First-principles data

LDA run on germanium selenide, sheet, biaxially strained in plane by +1.5% (remark: without LO-TO splitting) finished: highest-frequency Γ mode without LO–TO splitting = 243 cm-1
RPBE run on WMoSe4, sheet finished: VBM depth below vacuum = 5.0 eV
PBEsol run on SnGe2SiO8 (#65), uniaxial strain ε = -0.5% along [100] finished: V/N = 10 A^3/atom
LDA run on calcium fluoride (#136), under 2.5 GPa pressure finished: computed energy gap = 6.7 eV [experiment: CaF2 (Fm-3m) at ambient pressure: band gap 12.0 eV (298 K)]
PBEsol run on SnGe4SeTe4 (#160), uniaxial strain ε = +1.5% along [0001] finished: average transverse strain = -0.343 %
PBE0 run on potassium chloride finished: computed energy gap = 7.1 eV [experiment: band gap 8.4 eV (direct)]
HSE06@PBE run on GeBi2Sb2S7 (#156) finished: computed energy gap = 0.9 eV
PBE run on GeSi3C4 (#8) finished: computed minimum vertical band gap = 2.769 eV
PBEsol run on RuCu2Al6 (#139), biaxial ε∥ = +1.5%, (001) plane finished: a = 4.120 Å, lattice parameter c = 17.30 Å, density ρ = 4.412 g cm⁻³, mean NN distance = 2.503 Å, shortest Ru–neighbor distance in the first coordination shell = 2.515 Å, maximum first-shell Ru–neighbour separation r_max = 2.515 Å
SevenNet-l3i5 (machine-learned potential) run on LuYSi2O7 (C2/c) (remark: without LO-TO splitting) finished: highest-frequency Γ mode without LO–TO splitting = 1060 cm-1
PBEsol run on tantalum phosphide (#109) finished: minimum optical phonon frequency ω_min at the Γ point (imaginary modes negative) = 144.4 cm-1
PW91 run on chalcopyrite copper gallium sulfide finished: V/N = 19 A^3/atom [experiment: volume 18.75 Å³/atom (diffraction)]
rev-vdW-DF2 run on WMo3Te8 (#44), uniaxial strain ε = +0.5% along [001] finished: strain energy = 0.216 meV per atom, uniaxial stress (+ tensile, − compressive) = 0.591 GPa
PET-OMat-S (machine-learned potential) run on Sc4Al3N7 (#8) (remark: without LO-TO splitting) finished: highest-frequency Γ mode without LO–TO splitting = 693 cm-1
PBE run on MoIrSi (F-43m) finished: minimum optical phonon frequency ω_min at the Γ point (imaginary modes negative) = 237.5 cm-1
PBE run on CdAs2O6 (P-31m) finished: minimum optical phonon frequency ω_min at the Γ point (imaginary modes negative) = 122.4 cm-1
r2SCAN run on GeTiO3 (#221) (remark: doubtful) finished: directionally averaged hole effective mass (harmonic mean) = 1.436 m_0
HSEsol run on magnesium titanate (#99) finished: computed minimum vertical band gap = 4.922 eV [experiment: MgTiO3 (geikielite, R-3): band gap 3.7 eV]
PBEsol run on HZO (#11), biaxial ε∥ = -2%, (001) plane finished: strain energy = 9.374 meV per atom, mean in-plane stress σ∥ (positive = tensile) = -6.809 GPa
PBE run on HfGeSi4N8 (#82), uniaxial strain ε = +1.5% along [001] (remark: doubtful) finished: directionally averaged hole effective mass (harmonic mean) = 2.124 m_0
LDA run on Sn2GeSi (#25), uniaxial strain ε = -0.5% along [001] (remark: doubtful) finished: electronic density of states near the Fermi level (within about 0.2 eV) = 0.082 states/eV per atom
PET-OMAD-S (machine-learned potential) run on scheelite strontium tungstate (#88) finished: V/N = 14 A^3/atom
Tersoff (force field) run on alpha-quartz SiO2 (P3121), +0.75% biaxial strain in the (0001) plane finished: strain energy = 0.492 meV per atom, mean in-plane stress σ∥ (positive = tensile) = 0.775 GPa
MS2 run on SiGe (#53) finished: V/N = 21 A^3/atom
LDA run on LiInSe2 (P-4m2) finished: V/N = 25 A^3/atom
MACE-MPA-0 (machine-learned potential) run on Sn2HfGeP4 (#8) finished: minimum optical phonon frequency ω_min at the Γ point (imaginary modes negative) = -40.93 cm-1
PBE run on In2AlGaN4 (P3m1) finished: computed energy gap = 0.6 eV
PBEsol run on Ag5SbS4 (Cmc21), +1% biaxial strain in the (010) plane finished: a = 7.766 Å, lattice constant b = 11.99 Å, lattice parameter c = 8.646 Å, density ρ = 6.513 g cm⁻³, mean NN distance = 2.476 Å, shortest S–neighbor distance in the first coordination shell = 2.454 Å [experiment: Ag5SbS4 (Cmc21): a = 7.873, b = 12.467, c = 8.583 Å (diffraction, on the paper's own axes); unstrained Ag5SbS4 (stephanite, orthorhombic, Cmc21): density 6.25 g/cm³]
GW (G0W0@PBE) run on Li2TaNbO6 (#107), biaxial ε∥ = +0.75%, (001) plane finished: computed energy gap = 3.5 eV
PBE run on ScAlN2 (#123), biaxial ε∥ = +1%, (001) plane finished: minimum optical phonon frequency ω_min at the Γ point (imaginary modes negative) = 91.37 cm-1
MACE-MPA-0 (machine-learned potential) run on LiMn2O3 (#15), biaxial ε∥ = +3%, (100) plane (remark: not the ground state) finished: V/N = 11 A^3/atom
HSE06+D3(BJ) run on GeSi6C7 (#160), uniaxial strain ε = +1% along [11-20] finished: computed minimum vertical band gap = 4.082 eV